{"formula": "Zn2BaB2", "sg": "No. 139", "xc": "PBE", "formation energy from the elements [eV/atom]": 0.38}
{"formula": "InGa5As6", "sg": "No. 156", "xc": "r2SCAN", "bulk modulus B [GPa]": 69}
{"formula": "B3V3N8", "sg": "P-6", "case": "-1.5% uniaxial strain along [1-100]", "xc": "PBEsol", "electronic DOS in a window of about ±0.4 eV centered on the Fermi energy [states/eV per atom]": 0.169, "strain-induced change in total energy [meV/atom]": 1.303, "uniaxial stress σ (positive in tension) [GPa]": -3.063}
{"formula": "TaBiPb2O6", "sg": "No. 38", "case": "(001) in-plane biaxial strain of +1%, no out-of-plane cell relaxation", "xc": "PBEsol", "orientationally averaged effective hole mass (harmonic average) [mₑ]": 0.594, "strain-induced change in total energy [meV/atom]": 1.631, "mean biaxial stress (tension positive) [GPa]": 1.908}
{"formula": "Sn2Si3C4Ge", "sg": "R3m", "case": "-0.5% biaxial strain in the (0001) plane", "xc": "PBEsol", "V/N [A^3/atom]": 14.3}
{"formula": "PbZnPAs", "sg": "No. 24", "xc": "PBE", "V/N [A^3/atom]": 26.2}
{"formula": "Sn2CGe", "sg": "No. 156", "xc": "LDA", "remark": "without LO-TO splitting", "highest optical phonon frequency at Γ [cm-1]": 534}
{"formula": "berthierite (FeSb2S4)", "sg": "No. 62", "case": "-1.6% uniaxial strain parallel to [100]", "xc": "PET-OMat-S (machine-learned potential)", "V/N [A^3/atom]": 20.3, "lab value": "unstrained FeSb2S4 (Pnma): volume = 21.77 Å³/atom (diffraction)"}